Calculated properties

compound & symmetry & functional & V/N [Å3/atom] & expt. \\
\hline
AgI & F-43m & r²SCAN+rVV10 & 34.6 & volume 34.31 Å³/atom (diffraction) \\
CoSn2O2F3 & Pc & r²SCAN+U+rVV10 & 14.5 & - \\
InGaV2O6 & C2/m & r²SCAN+U & 11.4 & - \\
Cu3IrO5 & P-1 & r2SCAN & 10.7 & - \\
Sc3HfFe2Co2Sn4 & Pm & r2SCAN & 18.8 & - \\
Zn2ZrS4 & P3m1 & r²SCAN+rVV10 & 20.9 & - \\
ZnGeSb2 & R3m & r²SCAN+rVV10 & 28.2 & - \\
MnTiIrO6 & P2_1/c & r²SCAN+U & 10.1 & - \\
BiNbSb2Te6 & P1 & r²SCAN+rVV10 & 32.0 & - \\
Tl2Ba2GeSe5 & P-1 & r²SCAN+rVV10 & 30.9 & - \\
CrB-type NbB & - & r2SCAN & 11.4 & volume 11.39 Å³/atom (diffraction) \\
TaNbO4 & Pc & r2SCAN & 11.7 & - \\
ScAlZrSe5 & Pm & r²SCAN+rVV10 & 25.8 & - \\
La2ZnRhSe6 & P1 & r²SCAN+rVV10 & 23.6 & - \\
NiNb2N4 & C2/c & r2SCAN & 11.7 & - \\
Sb2Po2Se & Pnma & r²SCAN+D4 & 34.4 & - \\